Compound  Symmetry  Case  Method  Remark  B_0 [GPa]  lab value
BiSbSe₃  R3m, no. 160  -  LDA  -  47  -
TaK₂AsO₆  Fm3̄m, no. 225  -  PET-OMAD-S (machine-learned potential)  -  185  -
Ru₃TiO₈  P2/m, no. 10  -  SevenNet-l3i5 (machine-learned potential)  -  234  -
HgCs₂S  Fm3̄m, no. 225  -  vdW-DF-C09  -  26  -
Al₇GaP₈  R3m, no. 160  -  PET-MAD-S 1.6+D3(BJ) (machine-learned potential)  -  82  -
Bi₄Zn₄CaSr  P2/m, no. 10  -  SevenNet-l3i5 (machine-learned potential)  -  32  -
Sn₂Ni₂Cu₃Ag  R3m, no. 160  -  PET-OMat-S (machine-learned potential)  -  120  -
GaSc₂YN₄  I4/mmm, no. 139  on the lattice of YSc2InN4  r²SCAN+D3(BJ)  -  154  -
ZnO  F-43m  -  vdW-DF-C09  -  154  ZnO (P63mc): bulk modulus 143 GPa
LiNa₃Ge₄  Pnma, no. 62  -  PET-OMat-S+D3(BJ) (machine-learned potential)  -  25  -
Cd₃Ni₃S₄  Pm, no. 6  -  PET-OMat-S (machine-learned potential)  -  51  -
Ge₅S₂Se₃  R3̄m, no. 166  -  PET-OMat-S (machine-learned potential)  -  56  -
Mo3CoPt2Si3  P3m1  -  PET-OMat-S (machine-learned potential)  -  178  -
calcite-type gallium borate  -  -  LDA  -  218  -
NiAg2Cu4  I4mm  -  EAM (force field)  doubtful: it relaxed to a cell whose proportions differ from the given one's by over 8%  111  -
beta1-trinickel silicide  -  -  MACE-MPA-0 (machine-learned potential)  -  210  -
Sn₂ZnNi  P3̄m1, no. 164  -  SevenNet-l3i5 (machine-learned potential)  -  64  -
SnGeSi2O8  Pmmm  -  MACE-MPA-0+D3(BJ) (machine-learned potential)  -  235  -
titanium dioxide (TiO₂)  P3₁21, no. 152  -  rigid-ion Morse (force field)  -  82  TiO2 (tetragonal): bulk modulus 210.6 GPa (single crystal, 293 K, Reuss value from single-crystal elastic constants)
diamond (carbon)  -  -  PBE  -  430  bulk modulus 443 GPa (diamond, 298 K)
YLi₂  Fd3̄m, no. 227  -  PBE  -  26  -
GaAlCu₂O₄  P3̄m1, no. 164  -  SevenNet-0+D3(BJ) (machine-learned potential)  -  173  -
SnSi₇  P4̄3m, no. 215  -  MACE-MPA-0 (machine-learned potential)  -  81  -
CuAu-ordered GaAlAs2  P-4m2  -  PBEsol  -  71  -